First-principles data

Nb₂CuCo (P4/mmm, tetragonal) by r²SCAN => net magnetic moment μ 0.0 μB/atom
Ba₂TiSnO₆ (P4/mmm, tetragonal), +1.5% equibiaxial strain in (001) by GGA-PBEsol (remark: doubtful) => direction-averaged hole mass mh (harmonic mean) 1.092 m0
Sn2Mo2Se7Te (Pm) by PBE+D3(BJ) => crystal density 6.280 g/cm^3, avg. NN distance rNN 2.590 Å, a 5.755 Å, cell length b 3.516 Å, c 14.50 Å, lattice angle β of the conventional cell 90.09 °
InAl₂N₃ (Cm, monoclinic), (010)-plane biaxial strain: +3%, cell clamped out of plane by SevenNet-l3i5 (machine-learned potential) => strain energy 26.08 meV atom⁻¹, average in-plane stress (σxx + σyy)/2 (tensile > 0) 10.65 GPa
A15 V₃Co, -0.8% equibiaxial strain in (001) by MEAM (force field) => strain energy 1.232 meV atom⁻¹, average in-plane stress (σxx + σyy)/2 (tensile > 0) -1.917 GPa
alpha-quartz GeO₂ (P3₁21, trigonal) by r²SCAN => cell volume per atom 14 Å3/atom [experimental value: volume = 13.53 Å³/atom (diffraction)]
CuInW₂O₈ (C2/c, monoclinic), +2.4% equibiaxial strain in (100) by GGA-PBEsol (remark: doubtful) => electron effective mass 1.59 m0
Hf₂Zr₅N₇ (R3̄m, rhombohedral), (0001)-plane biaxial strain: -2.25%, cell clamped out of plane by DFT-LDA => electronic density of states near the Fermi level (within about 0.4 eV) 0.306 states/eV per atom